Calculations on Fe2Ru4GaAl in P4/mmm with r²SCAN yield a G-modulus of 125 GPa, a modulus of elasticity in tension of 318 GPa, a Poisson coefficient of 0.27, a mass per unit volume of 9.68 g/cc, a hydrostatic bulk modulus of 234 GPa and a universal anisotropy index A^U of 0.36. Calculations on Ba₈RhAu₂Zn in #10 with r²SCAN yield an absolute value of the spin moment μ_S at the Zn site (SOC included) of 0.19 μ_B. Calculations on ordered CaHf₀.₅Ti₀.₅P₂ in #10 with r²SCAN yield an average Bader volume of Ca of 13.1 Å^3, an average Bader volume of Hf of 13.2 Å^3, an average Bader volume of Ti of 10.2 Å^3 and an average Bader volume of P of 27.9 Å^3. With r2SCAN+rVV10, we obtain for Ag₃Cl₃F in #63 a 4d-projected local density of states at the Fermi level per eV per silver atom of 0.41, a 3p-projected local density of states at the Fermi level per eV per chlorine atom of 0.36 and a 2p-projected local density of states at the Fermi level per eV per fluorine atom of 0.16. Calculations on NaGa₂PaCl₈ in #10 with r2SCAN+rVV10 yield a formation energy relative to the convex hull of 137 meV per atom, a cohesive energy per atom of 3.71 eV atom⁻¹, a mass per unit volume of 3.11 g/cc and a formation energy E_f calculated with spin–orbit coupling (SOC) of -1.672 eV atom⁻¹. Calculations on BaAg₂RuF₈ in #10 with HSE06 yield a calculated minimum direct band gap of 2.45 eV. With r²SCAN, we obtain for La₈CoRuPd₂ in #10 a Ru 4d PDOS per atom integrated over occupied states of 7.4, a centroid of the occupied Ru 4d PDOS (E_F = 0) of -2.33 eV, a Pd 4d PDOS per atom integrated over occupied states of 9.2 and a centroid of the occupied Pd 4d PDOS (E_F = 0) of -3.83 eV. Calculations on Sr₃Ag₃In₈ in #71 with r²SCAN (remark: metallic, and in good metals electrons carry most of the heat) yield a Pugh's ratio B/G of 1.61, a speed of sound (longitudinal) of 3.60 km/s, a S-wave velocity V_S of 2.10 km/s, a v_m of 2.33 km/s, a Debye temperature (Θ_D) of 234 K and a lower limit of lattice thermal conductivity of 0.50 W/(m·K). With r²SCAN, we obtain for BiOF in P21/c a V/N of 16.8 Å³ per atom. When BiOF (P4/nmm) is measured, the volume is 14.66 Å³/atom (diffraction). Calculations on MoPt₂GeSi₂ in #26 with r²SCAN yield a calculated bandgap energy of 0.00 eV. Calculations on Cs2K12Se7 in P-6 with r2SCAN+rVV10 yield an average Bader volume of Cs of 45.5 Å^3, an average Bader volume of K of 23.6 Å^3 and an average Bader volume of Se of 52.3 Å^3. Calculations on YCu₄Sn in #216 with r²SCAN yield an ω_p of 4.67 eV, a v_F,rms of 4.90 ×10⁵ m/s and a λ × ρ_0 of 11.7 ×10⁻¹⁶ Ω m².